Computed values

ordered Ca3GeSe1.5S2.5 (space group #160) was studied in an optimally tuned hybrid (PBE-based, with a spin-orbit correction), where its excess of the minimum direct energy gap over Eg as predicted by the optimally tuned hybrid equals 0.00 eV.
Cs2Ge2O3 (space group #166) was studied in HSE06, where its calculated minimum direct energy gap equals 1.88 eV.
Within r²SCAN+rVV10, LaBi3S6 (space group #31) is found to have a ρ_calc of 6.36 g/cc, an energy above the lowest-energy combination of other phases of 17 meV/atom and an E_coh of 4.00 eV atom⁻¹.
MgCuAl (space group Pnma) was studied in r²SCAN+rVV10, where its total magnetic moment per atom equals 0.00 Bohr magnetons per atom.
Oxygen in an interstitial position in BaGe3 (space group #194) was studied in r2SCAN, where its O binding energy (one added atom) equals 2.28 eV, its relaxation volume Ω_rel of an interstitial oxygen atom equals 7.0 Å3 and its change in total magnetic moment of the cell on adding one O atom equals 0.00 μ_B.
Within HSE06, B2 KF is found to have a calculated VBM–CBM gap of 8.92 eV. In the lab, KF (rocksalt, Fm-3m) shows a band gap of 10.7 eV.
TiCuSn (space group #186) was studied in r²SCAN+rVV10, where its ρ_calc equals 7.69 g/cc, its energy above the lowest-energy combination of other phases equals 9 meV/atom, its E_coh equals 4.44 eV atom⁻¹ and its DOS at the Fermi level equals 0.43 per eV per atom.
CsScO2 (space group #194) was studied in HSE06, where its calculated VBM–CBM gap equals 3.80 eV.
Ge4HBr3·2H2O (space group #1) was studied in HSE06, where its calculated VBM–CBM gap equals 1.32 eV.
RbBO2 (space group #227) was studied in LDA, where its static εr equals 12.3.
hexagonal Ge2Sb2Te5 (space group P-3m1) was studied in r²SCAN+D4, where its CBM effective mass equals 0.17 m_0.
Within PBEsol, PmTaO4 (space group #14) is found to have a PBEsol Eg of the non-f bands at the Hubbard-I valence of 3.7 eV.
Within r2SCAN, RhPS (space group #146) is found to have a ρ_calc of 6.06 g/cc, an energy above the lowest-energy combination of other phases of -210 meV/atom and an E_coh of 4.79 eV atom⁻¹. In experiments on RhPS (pyrite type), the density is 6.14 g/cm³ (298 K, X-ray density).
Within HSE06, Li2HfO3 (space group #15) is found to have a formation energy of -2.87 eV atom⁻¹. In experiments on Li2HfO3 (C2/c), the formation enthalpy is -1774 kJ/mol (monoclinic, 298 K).
Within r²SCAN, fully quasi-harmonic, Zr2BN (space group #63) is found to have a fully quasi-harmonic mean linear thermal expansivity at room temperature computed with r2SCAN of 5.8 ×10⁻⁶ K⁻¹.
Within r²SCAN+rVV10, La2Cu2Br (space group P-6m2) is found to have a volume per atom of 25.5 Å³ per atom.
Within PBEsol, LuCd2 (space group #191) is found to have a ρ(300 K) of 15.6 uOhm cm.
Within anisotropic Eliashberg theory in PBEsol, Th2CP (space group #166) is found to have a Tc obtained by solving the anisotropic Eliashberg equations of 1.5 K.
PbMgGe2O6 (space group #15) (temperature: 300) was studied in r2SCAN, where its κL along the highest-κ direction at room temperature (r2SCAN, BTE) equals 3.68 W m⁻¹ K⁻¹, its κL (avg., isotopically pure, 300 K, r2SCAN-BTE) equals 3.31 W m⁻¹ K⁻¹, its average frequency-normalised phonon broadening at room temperature at the r2SCAN level equals 2.4 %, its relative coherence contribution to the lattice thermal conductivity at room temperature (r2SCAN) equals 14 %, its relative weight of four-phonon processes in the scattering of heat-conducting phonons at room temperature (r2SCAN Boltzmann transport) equals 7 % and its phonon MFP at 50% of cumulative κL at room temperature from the Boltzmann transport equation with r2SCAN equals 38.2 nm.
TlOH (space group #4) was studied in r²SCAN+rVV10, where its total magnetic moment per atom equals 0.00 Bohr magnetons per atom.
Within HSE06 with 35% exact exchange, SnSe (space group R-3m) (share: 35) is found to have a HSE06 bandgap (35% HF exchange) of 0.15 eV. As measured, SnSe (orthorhombic layered (GeS type), Pnma) has a band gap of 0.8 eV (single crystal, 300 K, optical reflectance).
Within a calculation of effective masses (r²SCAN on HSE06's structure, without spin-orbit coupling), CdGaPS (space group #9) is found to have an effective hole mass mh* along the direction of smallest mass of 0.39 m_0, a mh* along the heaviest direction of 2.19 m_0, a vertical energy spacing from the valence band edge to the next band below of 0.12 eV, a smallest vertical gap to the next band up among states near the conduction band edge of 0.98 eV, a smallest energy separation to the next band among states near the valence band maximum of 0.05 eV and a direction-averaged effective mass of electrons or holes, whichever is heavier (r2SCAN) of 0.79 m_0.
I2O5 (space group #5) was studied in r2SCAN, where its optical dielectric constant calculated with r2SCAN equals 4.48.
Within HSE06, Na3(N3)2F (space group #71) (remark: without LO-TO splitting) is found to have a highest optical phonon frequency at Γ of 2262 cm^-1.